Simulation summary

Q: What does TPSS give for Sc2BiSe in Pmmn (remark: doubtful: it includes the strain energy of another functional's geometry)?
A: The heat of formation is -1.17 eV/atom.

Task: estimate the mBEEF result for La2Sb2Te3 in R-3m (remark: doubtful: it includes the strain energy of another functional's geometry).
Answer: heat of formation -0.28 eV/atom

Task: estimate the PBEsol result for Sr2Os4GeP3 in Amm2 (at 9 GPa).
Answer: density of states N(E) averaged over approximately EF ± 0.2 eV 0.380 states/eV per atom

Q: What does MS-PBEl give for Mg4Zn4Se7Te in P3m1 (remark: doubtful: it includes the strain energy of another functional's geometry)?
A: The heat of formation is -0.90 eV/atom.

Task: estimate the mBEEF result for Pd8Al in I4/mmm (at 1.5 GPa).
Answer: volume 14.4 Å3/atom

Task: estimate the MACE-MPA-0 (machine-learned potential) result for CuAgSe3 in C2 (remark: without LO-TO splitting).
Answer: highest-frequency Γ mode without LO–TO splitting 217 1/cm

Task: estimate the HISS result for Mg3Y2LuN3O3 in C2/m (using the Mg3LuSc2N3O3 cell parameters).
Answer: calculated minimum direct energy gap 2.345 eV and hole conductivity effective mass (directional harmonic mean) 0.342 m_e

Q: What does r2SCAN give for BaLuCuS2Te in Cmcm?
A: The lattice parameter a is 4.063 angstrom, the b-axis length is 14.49 angstrom, the lattice constant c is 10.86 angstrom, the mass density is 5.895 g/cm3 and the nearest-neighbor distance averaged over all atoms is 2.582 angstrom.

Task: estimate the HSE06 result for Ag2PbSiO4 in I-4 (at 8 GPa).
Answer: lattice parameter a 6.041 angstrom, lattice constant c 5.922 angstrom, mass density 7.914 g/cm3, nearest-neighbor distance averaged over all atoms 1.908 angstrom, d_min(Pb–first shell) 2.402 angstrom and maximum first-shell Pb–neighbour separation r_max 2.402 angstrom

Q: What does PBEsol give for Zr6GaP2 in P-62m (-1.5% biaxial strain in the (0001) plane)?
A: The calculated band gap is 0.00 eV.

Task: estimate the HSE06 result for HfNb2MoC4 in C2/m (+1.5% [001] uniaxial strain, lateral dimensions fixed).
Answer: density of states N(E) averaged over approximately EF ± 0.2 eV 0.300 states/eV per atom

Task: estimate the PBEsol result for Cd5BeS3Te3 in Cm.
Answer: hole conductivity effective mass (directional harmonic mean) 0.256 m_e

Task: estimate the Stillinger-Weber (force field) result for HgCd3S3Te in R3m.
Answer: bulk modulus B0 56 GPa

Task: estimate the r2SCAN result for ScGa2InN4 in Pmm2.
Answer: volume 13.2 Å3/atom

Task: estimate the PBEsol+D3(BJ) result for C4H5F3O3 in P-1 (at 6 GPa).
Answer: calculated band gap 4.72 eV

Task: estimate the rVV10 result for Fe2MnPd in Fm-3m.
Answer: density of states N(E) averaged over approximately EF ± 0.2 eV 1.361 states/eV per atom, average Fermi velocity 1.894 10⁵ m/s, spin polarization near EF -15.57 % and maximum atom-resolved spin moment 2.748 Bohr magnetons

Task: estimate the PET-OMat-S (machine-learned potential) result for Sc5Sb4S in I4/m.
Answer: heat of formation -1.09 eV/atom

Task: estimate the HSE06 result for Hf4B2GeZn in P-6m2 (using the Hf4C2GeZn cell parameters).
Answer: density of states N(E) averaged over approximately EF ± 0.2 eV 0.387 states/eV per atom

Q: What does r2SCAN give for BiVO3 in R3c (on the lattice of BiNiO3)?
A: The magnetic moment per atom is 0.40 μB/atom.

Task: estimate the r2SCAN result for scheelite CaWO4 (ε_biax = +3% in the (100) plane, all other strains zero).
Answer: nearest-neighbor distance averaged over all atoms 1.917 angstrom, d_min(O–first shell) 1.800 angstrom and maximum first-shell O–neighbour separation r_max 1.805 angstrom

Task: estimate the rev-vdW-DF2 result for Zr2TiTaS8 in P-3m1.
Answer: volume 20.6 Å3/atom

Q: What does HSE06 give for ScAlO3 in P21/m?
A: The calculated band gap is 6.80 eV.

When Mo (Im-3m) is measured, the volume is 15.57 Å³/atom (diffraction).
Task: estimate the r2SCAN result for Mo in P6/mmm.
Answer: volume 16.0 Å3/atom

Task: estimate the PBEsol result for ZnFe2Se4 in C2/m (remark: without LO-TO splitting).
Answer: highest-frequency Γ mode without LO–TO splitting 262 1/cm